At the r2SCAN level, CuSe2 (space group Pa-3) shows a density of 6.38 g/cm³, an energy above competing phases of 6 meV/atom, a cohesive energy of 3.11 eV/atom and a states at Fermi level of 0.57 per eV per atom.
At the r2SCAN level, the Nd-Th-Al compound NdThAl4 (space group P6/mmm) shows an energy of formation of -0.51 eV per atom.
At the rev-vdW-DF2 level, the (2-1-16) facet of HgSnF6 (mercury tin fluoride) (space group R-3) shows a surface energy of 0.45 J/m².
According to PBEsol barriers and modes in the five-frequency model, Sb dissolved in Cu at 360°C under −0.5 GPa (remark: positive pressure is hydrostatic tension) has a log10 of the solute's D in cm²/s of -15.89.
According to VASP (PBEsol with hybrid band edges), gallium-doped silicon with a dopant concentration of 10^19.4 cm⁻³, grown at 1200 °C under a hydrogen partial pressure of 10^−3.5 bar has a log10 of the holes per cm³ of 19.40, a log10 of the solubility per cm³ of 20.04 and a supersaturation of -0.331 eV.
According to PBEsol, half-Heusler NbCoSb (space group F-43m) has a volume of 17.1 Å³ per atom.
According to HSE06, HfSnGeS6 (space group P312) has a computed band gap of 1.44 eV.
At the r²SCAN+rVV10 level, SrSbF5 (space group Pbcm) shows a hole self-trapping energy of 1.34 eV and a depth of the self-trapped hole's level of 3.11 eV.
According to r2SCAN, 4H-Ag (space group P63/mmc) has a net moment of 0.00 μB per atom.
At the r2SCAN level, La2H2Se (space group P-3m1) shows an energy of formation of -1.37 eV per atom.
According to band alignment in G0W0 (on r²SCAN's bands), the (0001) surface of Tl2SrXeS2 (space group P3m1) has an ionisation energy by G0W0 at the most stable face of 4.65 eV and an electron affinity by G0W0 of 2.63 eV.
According to r2SCAN, the Cs-Au-Sn compound CsAu2Sn2 (space group C2/m) has a volume of 32.8 Å³ per atom.
According to r2SCAN, BaIr2Si2 (barium iridium silicide) (space group I4/mmm) has a density of 9.35 g/cm³, a cohesive energy of 6.03 eV/atom and a states at Fermi level of 0.204 per eV per atom.
At the VASP (PBEsol with hybrid band edges) level, GaSb, doped with 10^18.82 cm⁻³ Zn, grown at 400 °C with anion share 0.7 shows a log10 of the holes per cm³ of 18.82, a log10 of the compensating charge per cm³ of 13.1, a log10 of the solubility per cm³ of 20.07 and a supersaturation of -0.418 eV.
According to r²SCAN+rVV10, CaBe2As2 (calcium beryllium arsenide) (space group P-3m1) has a net moment of 0.00 μB per atom.
According to HSE06+D3, LaBi2O4I (space group P4/mmm) has a volume of 18.5 Å³ per atom. Experiment gives it a volume of 19.32 Å³/atom (diffraction).
At the r²SCAN+rVV10 level, YScS3 (yttrium scandium sulfide) (space group Pnma) shows a density of 3.63 g/cm³, an energy above competing phases of 1 meV/atom and a cohesive energy of 5.88 eV/atom. Measurements on YScS3 (orthorhombic, Pna21) find a density of 3.63 g/cm³ (single crystal, X-ray density).
At the r²SCAN+D4 level, BOCl (space group P21/c) shows a net moment of 0.00 μB per atom.
According to VASP (PBEsol), SnO doped to 10^18.75 cm⁻³ with thallium and grown at 300 °C in 10^0 bar of hydrogen with the anion chemical potential a fraction 1 of the way from the anion-poor to the anion-rich limit (remark: hydrogen from H2 or its compound with the anion, whichever gives it the lower chemical potential; in holes, at the solubility limit) has a log10 of the doping limit per cm³ of 19.38.
At the r2SCAN level, iridium ditelluride (space group Pnma) shows an energy of formation of -0.33 eV per atom.
According to r2SCAN, Si: silicon with 1 Sb added and 3 Si removed, in charge state +1, structure 72db54 has an energy from the start of -0.91 eV.
At the r2SCAN level, the Ca-Pt compound Ca2Pt (space group P-62m) shows a volume of 25.7 Å³ per atom.
At the r2SCAN level, Ir2P (space group Fm-3m) shows a density of 16.16 g/cm³, a cohesive energy of 6.35 eV/atom and a states at Fermi level of 0.254 per eV per atom. In experiments on Ir2P (Fm-3m), the density is 16.163 g/cm³ (x-ray).
According to PBEsol, an atom of aluminum dislodged from its site in a GaP lattice held at +1.9% strain has an energy of the Frenkel pair of 4.95 eV and a pair's relaxation volume of 0.644 Å³.
According to r2SCAN, In3Zr4N3 (indium zirconium nitride) (space group R-3m) (species: H2 O2) has an energy given off on taking up H2 of 0.56 eV per molecule, a mass that the first step takes up as H2 of 0.27 %, an energy given off on taking up O2 of 9.89 eV per molecule and a mass that the first step takes up as O2 of 4.3 %.
According to r²SCAN+rVV10, PdHf2S6 (space group P-3m1) (species: S, start: crystal) (remark: the crystal is unstable) has an energy to give off solid S of -0.27 eV per S atom.
At the an estimate of Eu²⁺'s light (r²SCAN+U ΔSCF and a learned potential's force constants, scaled to measurement) level, hexagonal potassium hexafluorogermanate (space group P63mc) shows an estimated energy of Eu²⁺'s 5d-4f emission of 3.47 eV.
According to r²SCAN+D4, chalcopyrite zinc germanium arsenide has a density of 5.37 g/cm³ and an energy above competing phases of -64 meV/atom. In experiments on ZnGeAs2 (I-42d), the density is 5.32 g/cm³ (chalcopyrite).
At the r2SCAN level, chalcopyrite copper aluminum disulfide (space group I-42d) shows an electronic permittivity by r2SCAN of 6.00.
According to r2SCAN, the Gd-Sc-Os-Pd compound Gd3Sc3OsPd2 (space group P-62m) has a computed band gap of 0.00 eV.
According to r²SCAN+rVV10, CaAcI5 (calcium actinium iodide) (space group P2/m) has a net moment of 0.00 μB per atom.
At the PBE level, the Sr-Pb compound SrPb (space group Cmcm) shows a density of 6.54 g/cm³, a cohesive energy of 2.83 eV/atom and a states at Fermi level of 0.44 per eV per atom.